First-principles data

crystal, space group, case, experiment, theory, remark, result
manganese(IV) chloride, C2/c, -, -, HSE06, -, theoretical max. energy gap near EF 1.703 eV; theoretical occupied-unoccupied gap 1.703 eV; maximum spin magnetic moment on a single atom 3.102 μ_B
Zn4As2Se, Cmcm, "Bi substituting for As (6-fold site), 1 in 8", -, r2SCAN+rVV10+SOC, -, theoretical max. energy gap near EF 0.337 eV; theoretical occupied-unoccupied gap 0.337 eV
cesium hexafluorostannate(IV), Fm-3m, "substitutional K impurity at the Cs site, 25% K", -, HSE12, -, theoretical max. energy gap near EF 8.466 eV; theoretical occupied-unoccupied gap 8.466 eV
Al6N5As, R3, -, -, HSE06, -, theoretical max. energy gap near EF 3.221 eV; theoretical occupied-unoccupied gap 3.221 eV
α-bismuth(I) iodide, C2/m, -, "band gap = 0.17 eV (roughly, a direct gap, at 80 K, by angle-resolved photoemission, on a single crystal)", evGW0@r2SCAN, -, theoretical max. energy gap near EF 1.409 eV; theoretical occupied-unoccupied gap 1.409 eV
ZrSn3SSe7, P1, "neutral Se-on-Sn antisite (site 1 of 3), 24-atom cell", -, GW (G0W0 from r2SCAN), doubtful, theoretical max. energy gap near EF 0.404 eV; theoretical occupied-unoccupied gap 0.404 eV
LiHfPtAl, F-43m, "neutral vacant Pt site, 32-atom cell", -, evGW0@r2SCAN, -, theoretical max. energy gap near EF 0.958 eV; theoretical occupied-unoccupied gap 0.958 eV
2H-BaNiO3, P63/mmc, -, -, WC, -, theoretical max. energy gap near EF 1.114 eV; theoretical occupied-unoccupied gap 1.114 eV
Al2AsSb, I-42d, "substitutional Pb impurity at the Al site, 1 in 20", -, HSE06, -, theoretical max. energy gap near EF 1.218 eV
In3AlN4, Pmn21, "neutral In vacancy (site 2 of 3), 32-atom cell", -, r2SCAN+D4, -, theoretical max. energy gap near EF 0.392 eV; theoretical occupied-unoccupied gap 0.392 eV
Ge7SbSSe6Te, P1, close pair, -, HSE06, -, theoretical max. energy gap near EF 0.423 eV; theoretical occupied-unoccupied gap 0.423 eV
BaTiP2S8, P-3, "substitutional Ge impurity at the P site, 1 in 6", -, HSE06, -, theoretical max. energy gap near EF 1.595 eV; theoretical occupied-unoccupied gap 0.000 eV
BeO, P63/m, "neutral H interstitial, 36-atom cell", "undoped BeO (wurtzite, P63mc): band gap = 10.6 eV", HSE06, -, theoretical max. energy gap near EF 5.125 eV; theoretical occupied-unoccupied gap 5.125 eV; total spin magnetic moment of the cell 1 μ_B; maximum spin magnetic moment on a single atom 0.379 μ_B
MnSb2S4, P-1, "substitutional Br impurity at the S site (site 2 of 4), 1 in 16", "undoped MnSb2S4 (phase not stated): band gap = 1.0 eV (600 to 750 K, thermal gap, electrical conductivity)", r2SCAN+rVV10, "not the ground state; doubtful: the moment doesn't fit the electron count, so bands are partly filled on this k-mesh", theoretical max. energy gap near EF 0.870 eV; theoretical occupied-unoccupied gap 0.000 eV
Sr3PbTe4, P4/mmm, "neutral Sr-on-Pb antisite, 32-atom cell", -, evGW0@r2SCAN, -, theoretical max. energy gap near EF 2.039 eV; theoretical occupied-unoccupied gap 2.039 eV
Cs2IrPdO6, P-3m1, "neutral vacant O site, 30-atom cell", -, HSE12s, not the ground state, theoretical max. energy gap near EF 0.978 eV; theoretical occupied-unoccupied gap 0.978 eV; total spin magnetic moment of the cell 9 μ_B; maximum spin magnetic moment on a single atom 1.438 μ_B
MgZn7O8, I-42m, -, -, r2SCAN+D3(BJ)-ATM, -, theoretical max. energy gap near EF 1.462 eV; theoretical occupied-unoccupied gap 1.462 eV
Mg2ZnO3, Ama2, "neutral vacant O site (site 1 of 3), 24-atom cell", -, HSE06, -, theoretical max. energy gap near EF 3.255 eV; theoretical occupied-unoccupied gap 3.255 eV
Pb3SSe2, C2/c, -, -, HSE06, -, theoretical max. energy gap near EF 0.859 eV; theoretical occupied-unoccupied gap 0.859 eV
RbLaSiC4N8, I-4, -, -, HSE06, -, theoretical max. energy gap near EF 5.623 eV; theoretical occupied-unoccupied gap 5.623 eV
Fe2P2O7, C2/m, "neutral O vacancy (site 3 of 3), 33-atom cell", -, SCAN0, "doubtful: the run may have ended in a false, metastable or unconverged electronic or spin state", theoretical max. energy gap near EF 4.472 eV; theoretical occupied-unoccupied gap 4.472 eV; maximum spin magnetic moment on a single atom 3.732 μ_B
BaTiO3, C2/m, "neutral O vacancy (site 2 of 3), 30-atom cell", undoped BaTiO3 (P4mm): band gap = 3.4 eV (bulk), r2SCAN+rVV10, -, theoretical max. energy gap near EF 2.643 eV; theoretical occupied-unoccupied gap 1.166 eV
Al4AsSb3, P3m1, "neutral Al on the As site, 72-atom cell", -, PBEsol, "doubtful: the moment doesn't fit the electron count, so bands are partly filled on this k-mesh", theoretical max. energy gap near EF 0.216 eV; theoretical occupied-unoccupied gap 0.000 eV
AlB4N5, I-4, "substitutional Pb impurity at the Al site, 1 in 4", -, HSE06, -, theoretical max. energy gap near EF 3.704 eV; theoretical occupied-unoccupied gap 1.429 eV; total spin magnetic moment of the cell 1 μ_B; maximum spin magnetic moment on a single atom 0.197 μ_B